First-principles data

YIn2Hf3C5N in P1 was studied in PET-OMAD-S (machine-learned potential), where its energy of formation equals -0.21 eV per atom.
Within GGA-PBEsol, Zr2Ta4Mo2Si3Ge in C2 is found to have a volume of 16.3 Å³ per atom.
Sn2In3Pd4Sb in P3m1, trigonal was studied in r²SCAN, where its lattice constant a equals 4.284 Å, its lattice constant c equals 13.45 Å, its density equals 8.774 g/cm³ and its mean distance to the nearest neighbour equals 2.732 Å.
Within vdW-DF2, RuSe4 in C2/m, monoclinic is found to have an energy of formation of -0.12 eV per atom.
Within r²SCAN, cuprous hexafluoroantimonate in Fm-3m, cubic is found to have a largest spin moment on one atom of 0.122 μB.
Within HSE, lanthanum zirconium oxide pyrochlore is found to have a lattice constant a of 10.78 Å, a density of 6.064 g/cm³, a mean distance to the nearest neighbour of 2.163 Å, a shortest distance from La to its first shell of neighbours of 2.335 Å and a longest distance from La to its first shell of neighbours of 2.634 Å. In experiments on it, a = 10.793 Å (298 K) and the density is 6.05 g/cm³.
PdCo in R-3m, rhombohedral (9 GPa) was studied in BLYP+SOC, where its net moment equals 1.03 μB per atom. In experiments on PdCo (Fm-3m) at ambient pressure, the saturation moment per atom is 1.16 μB (extrapolated to 0 K and infinite field, magnetic induction).
Ti2TaIr in Ama2 was studied in r²SCAN, where its energy of formation equals -0.61 eV per atom.
Cd3SeTe2 in I-4m2, tetragonal (fixed Hg3SeTe2 cell) was studied in DFT-LDA, where its calculated band gap equals 0.30 eV.
Within HSE, CrGaB2O6 in R-3 (spins up-up-down) is found to have a largest spin moment on one atom of 2.885 μB and an energy relative to the parallel start of 0.333 meV per Cr atom.
vanadium(IV) oxide in Cmcm, orthorhombic (biaxially strained by +1.5% in the (001) plane) was studied in GGA-PBEsol, where its calculated band gap equals 0.00 eV. As measured, unstrained VO2 (monoclinic M1, P21/c) has a band gap of 0.7 eV (approximate, insulating phase below 68 C).
Within GGA-PBEsol, Al3BAs4 in Cm, monoclinic (fixed Ga3BAs4 cell) is found to have a shear modulus (Hill average) of 47.31 GPa, a Young's modulus (Hill average) of 119.0 GPa, a longitudinal speed of sound in a polycrystal of 6.032 km/s, a transverse speed of sound in a polycrystal of 3.448 km/s and an elastic Debye temperature of 417.4 K.
In2BaO4 in I4/mmm, tetragonal was studied in DFT-LDA, where its calculated smallest direct gap equals 1.074 eV. Measurements on In2BaO4 (monoclinic, P21/c) find a band gap of 2.8 eV (powder, diffuse reflectance).
AlAsSiS in P3m1 (+1% biaxial strain in the (0001) plane) was studied in PET-OMAD-S+D3(BJ) (machine-learned potential), where its energy relative to the unstrained cell equals 1.718 meV/atom and its mean in-plane stress, positive in tension equals 1.385 GPa.
Within GGA-PBEsol, Mg5FeY3 in P-62m, hexagonal (remark: not the ground state) is found to have a volume of 24.1 Å³ per atom.
Within HSE, IrTi3 in Fm-3m, cubic (remark: not the ground state) is found to have a Poisson's ratio (Hill average) of 0.273, a longitudinal speed of sound in a polycrystal of 5.904 km/s, a transverse speed of sound in a polycrystal of 3.298 km/s and an elastic Debye temperature of 437.0 K. Measurements on IrTi3 (Pm-3n) find a Debye temperature of 238 K (calorimetric, specific heat).
Within HSE, TaCrF6 in I4/mmm, tetragonal is found to have a net moment of 0.62 μB per atom.
Ag8TaZr in Cmmm, orthorhombic was studied in r²SCAN, where its density equals 10.62 g/cm³, its mean distance to the nearest neighbour equals 2.898 Å, its lattice constant a equals 4.110 Å, its lattice constant b equals 21.14 Å, its lattice constant c equals 4.086 Å and its mean distance from the Ag site to its 12 nearest neighbours equals 2.921 Å.
CrLiS2 in P-3m1, trigonal was studied in TASK (remark: not the ground state), where its largest spin moment on one atom equals 3.005 μB. When it is measured, the ordered moment is 2.26 μB (powder, for Cr, neutron diffraction).
B-tantalum(V) oxide (-3% uniaxial strain parallel to [100]) was studied in MACE-MPA-0 (machine-learned potential), where its energy relative to the unstrained cell equals 8.289 meV/atom and its uniaxial stress, positive in tension equals -7.175 GPa.
Within r2SCAN+rVV10, C10H8Br2F2N2Pd in P-1, triclinic (0.5 GPa) is found to have a calculated smallest direct gap of 2.357 eV.
Within MACE-MPA-0 (machine-learned potential), Mn2BaNP in Cmcm, orthorhombic (remark: not the ground state; without LO-TO splitting) is found to have a top optical phonon of 392 cm⁻¹.
Within PET-OMat-S (machine-learned potential), Ni6CoFeB4 in Amm2, orthorhombic (4 GPa) is found to have a volume of 8.6 Å³ per atom.
Hf3B2N in P-3m1 (on the lattice of Hf3C2N) was studied in GGA-PBEsol, where its density of states within about 0.2 eV of the Fermi level equals 0.223 states/eV per atom.